monoclinic Al3ScO6 (space group C2/m) by r2SCAN, at 300 K with vibrations → volume at 300 K with vibrations by r2SCAN 14.84 Å³ per atom
spinel Rh2MgO4 (space group Fd-3m) by r2SCAN, at 300 K with vibrations → volume at 300 K with vibrations by r2SCAN 11.25 Å³ per atom [observed: volume = 11.08 Å³/atom (diffraction)]
tetragonal BeMgSe2 (space group I-42d) by r2SCAN+rVV10, at 300 K with vibrations → volume at 300 K with vibrations by r2SCAN 21.35 Å³ per atom
tetragonal Al3Re4 (space group P4/nmm) by r2SCAN, at 300 K with vibrations → volume at 300 K with vibrations by r2SCAN 14.22 Å³ per atom
cubic Pd20Pm3P6 (space group Fm-3m) by r2SCAN, at 300 K with vibrations → volume at 300 K with vibrations by r2SCAN 16.08 Å³ per atom
alpha-yttrium disilicate by r2SCAN, at 300 K with vibrations → volume at 300 K with vibrations by r2SCAN 12.06 Å³ per atom [observed: volume = 11.89 Å³/atom (diffraction)]
tetragonal Al4InN5 (space group I-4) by r2SCAN+rVV10, at 300 K with vibrations → volume at 300 K with vibrations by r2SCAN 11.34 Å³ per atom
cubic SnAgCu4 (space group F-43m) by r2SCAN, at 300 K with vibrations → volume at 300 K with vibrations by r2SCAN 14.45 Å³ per atom
cubic Fe2Li2KRb3F12 (space group Pn-3m) by r2SCAN, at 300 K with vibrations → volume at 300 K with vibrations by r2SCAN 14.04 Å³ per atom
Ca6ZrO8 (space group Fm-3m) by r2SCAN, at 300 K with vibrations → volume at 300 K with vibrations by r2SCAN 14.68 Å³ per atom
pyrochlore lanthanum hafnate by r2SCAN, at 300 K with vibrations → volume at 300 K with vibrations by r2SCAN 14.37 Å³ per atom
rhombohedral MoLu6O12 (space group R-3) by r2SCAN, at 300 K with vibrations → volume at 300 K with vibrations by r2SCAN 12.88 Å³ per atom